Computed values

- CrPtS₂ in R-3m: HSE12s (remark: doubtful: it relaxed to a cell whose proportions differ from the given one's by over 8%) N(E) within ~0.2 eV of EF 0.200 states/eV per atom, spin polarization near EF 17.34 %, largest single-site spin moment (m_max) 2.944 μB
- Mg₂Hg₄Se₃S₃ in P1: DFT (PBEsol) bulk modulus B0 54 GPa
- VPbO₂ in R-3m: DFT (PBEsol) (remark: without LO-TO splitting) highest Γ-point phonon frequency 479 cm⁻¹
- RhSn₂ in I4/mcm, +2% (001) biaxial strain: DFT (PBEsol) lowest optical-branch frequency at the BZ center (negative for an imaginary mode) 68.67 cm⁻¹
- HfCu₂ in P6/mmm, +1.5% (0001) biaxial strain: r2SCAN+SOC (remark: doubtful) strain energy per atom 5.589 meV/atom
- YScAlN₃ in P3m1: LAK orientationally averaged effective hole mass (harmonic average) 0.449 m_0, shear modulus (VRH average) 120.4 GPa, aggregate Young's modulus Y (VRH) 301.9 GPa, C11 375.7 GPa, C12 139.4 GPa
- inverse Heusler Mn2RuSn in F-43m: SCAN formation energy -0.09 eV per atom
- stannite Ag₂CdSnSe₄: HSE06 hybrid DFT theoretical bandgap energy 0.74 eV
- Sr₂Ga₂Al₂TeS₇ in Cm, uniaxially strained by -1.2% along [100]: DFT (PBEsol) lowest optical-branch frequency at the BZ center (negative for an imaginary mode) 49.06 cm⁻¹, relative permittivity εr (electronic contribution, averaged over directions) 5.570, direction-averaged n(0) 2.360
- PbGeSi₄ in Cm: r2SCAN meta-GGA largest normal-mode wavenumber at the simulation cell's Brillouin-zone center 500.8 cm⁻¹
- Mo₄ZnC₂P in P-6m2: HSE06 hybrid DFT formation energy -0.13 eV per atom
- rhombohedral tungsten disulfide, +2.4% shear deformation between [11-20] and [1-100]: HSE06+D3 theoretical minimum direct band gap 2.400 eV, strain energy per atom 3.090 meV/atom, shear stress 2.462 GPa; vs experimental value: unstrained WS2 (3R, R3m): smallest direct gap = 2.06 eV (77 K, A exciton transition energy, exciton binding not added)
- Al₃B₂NAs₄ in R3m: MACE-MPA-0 (machine-learned potential) lowest optical-branch frequency at the BZ center (negative for an imaginary mode) 47.85 cm⁻¹
- InGa₄As₂Sb₃ in Imm2, +1% (001) biaxial strain: HISS volume per atom 27.3 Å3/atom
- tungsten digermanide in I4/mmm, uniaxially strained by +1.5% along [100]: BEEF-vdW theoretical bandgap energy 0.00 eV
- Sb3Ga2PAs4 in Imm2: r2SCAN meta-GGA (remark: without LO-TO splitting) highest Γ-point phonon frequency 323 cm⁻¹
- half-Heusler ZrCoBi, under uniaxial strain of +2% in the [110] direction, other dimensions fixed: AM05 theoretical bandgap energy 0.97 eV
- Sr2Cu2SSeF2 in P4mm: AM05 relative permittivity εr (electronic contribution, averaged over directions) 5.765, direction-averaged n(0) 2.401
- Mg₂CdTeSe₂ in P2₁: r2SCAN+D3(BJ)-ATM orientationally averaged effective hole mass (harmonic average) 0.498 m_0, largest normal-mode wavenumber at the simulation cell's Brillouin-zone center 291.1 cm⁻¹
- HfZrSnC in P-6m2: HSE06 hybrid DFT volume per atom 17.6 Å3/atom
- HfInN₂ in P4/mmm: RPA@r2SCAN E_mix (ref. HfN and InN, both Fm-3m) 196.7 meV/atom
- AgZn₄ in C2/m: HSE06 hybrid DFT N(E) within ~0.2 eV of EF 0.241 states/eV per atom
- B4P2AsSb in Amm2, at 2.5 GPa: GFN1-xTB (tight binding) theoretical minimum direct band gap 1.093 eV
- LaVO4 in I41/a, started as I41/a: DFT (PBEsol) speed of sound (shear waves, polycrystal) 2.977 km/s, Debye temperature ΘD from the average sound velocity 421.5 K
- Al₃B₂P₅ in Imm2: HSE06 hybrid DFT theoretical bandgap energy 1.29 eV
- β-arsenic tritelluride in R-3m, uniaxially strained by -1.5% along [0001]: DFT-LDA volume per atom 26.8 Å3/atom; vs experimental value: unstrained As2Te3 (C2/m): volume = 28.25 Å³/atom (diffraction)
- BAlPSb in R3m: LAK formation energy -0.17 eV per atom
- BaSrMgP₂ in Cm: DFT-LDA (remark: doubtful: it includes the strain energy of another functional's geometry) formation energy -1.06 eV per atom
- Li2O in Pnma, +2.4% biaxial strain in the (001) plane: vdW-DF3-opt1 volume per atom 7.9 Å3/atom; vs experimental value: unstrained Li2O (Fm-3m): volume = 8.23 Å³/atom (diffraction)
- LaSc₃O₆ in R-3, same cell size and shape as YSc₃O₆: PBEsol0+SOC theoretical minimum direct band gap 6.554 eV
- OsGa₃ in P4₂/mnm, +1.2% (001) biaxial strain: r2SCAN meta-GGA volume per atom 18.0 Å3/atom
- Li₄Se₃S in P3m1, +3.6% shear deformation between [0001] and [11-20]: DFT (PBEsol) lowest optical-branch frequency at the BZ center (negative for an imaginary mode) 16.35 cm⁻¹